First-principles data

[r2SCAN+D3(BJ)-ATM] Cs2TeI6 (Fm-3m): computed E_gap = 1.53 eV [measured: optical gap = 1.5 eV (powder, 300 K, UV-visible absorption onset)]
[PBEsol] Co3Ag7 (C2/m): computed E_gap = 0.00 eV
[HSE12] YCuSi (P4/nmm), at 6 GPa: computed E_gap = 0.00 eV
[PBEsol] TlNiAlF6 (P312), +3.6% biaxial strain in the (0001) plane, other dimensions held (remark: doubtful: two programs disagree under PBEsol): computed E_gap = 1.30 eV